Computed values

Calculations on GeSi4C5 [No. 119] with mBEEF yield a volume of 10.5 Å³ per atom.
Calculations on GaAl2BP4 [Pmm2] with GFN1-xTB (tight binding) yield a volume of 19.1 Å³ per atom.
Calculations on B3N2P [No. 44] (biaxially strained by +2.4% in the (100) plane) with SOGGA11 yield a volume of 7.8 Å³ per atom.
Calculations on LuAlO3 [Imma] with DFT-r2SCAN yield a volume of 9.9 Å³ per atom.
Calculations on Ta2CN [No. 164] with HSEsol+SOC yield a volume of 10.9 Å³ per atom.
Calculations on zinc-blende GaN [F-43m] with DFT-r2SCAN yield a volume of 11.4 Å³ per atom. As measured, GaN (P63mc) has a volume of 11.52 Å³/atom (diffraction).
With DFT-PBEsol, we obtain for RbH2SeI [No. 51] a volume of 31.5 Å³ per atom.
With DFT-HSE06, we obtain for SrCdCu2As2 [No. 164] a volume of 19.9 Å³ per atom.
With DFT-HSE06, we obtain for CaPb2SnTe4 [No. 10] a volume of 33.6 Å³ per atom.
Calculations on Ga3PAsSb [Cm] with PET-OMAD-S (machine-learned potential) yield a volume of 23.5 Å³ per atom.
Calculations on CaCo2Si2 [No. 139] (biaxially strained by +1.2% in the (001) plane) with BEEF-vdW yield a volume of 15.3 Å³ per atom.
With MACE-MPA-0 (machine-learned potential), we obtain for GaPOS3 [No. 1] a volume of 21.9 Å³ per atom.
Calculations on GaAlP2 [C2/m] (at 0.5 GPa) with PET-OMat-S (machine-learned potential) yield a volume of 21.1 Å³ per atom.
With DFT-PBEsol, we obtain for Sc3Ru2Rh [No. 164] a volume of 16.0 Å³ per atom.
Calculations on Zr2MoAu [No. 225] (biaxially strained by +1% in the (001) plane) with DFT-HSE06 yield a volume of 19.1 Å³ per atom.
With DFT-HSE06, we obtain for Ba2As [I4/mmm] (+1.5% biaxial strain in the (100) plane) a volume of 39.1 Å³ per atom. Experiment gives unstrained Ba2As (I4/mmm) a volume of 38.07 Å³/atom (diffraction).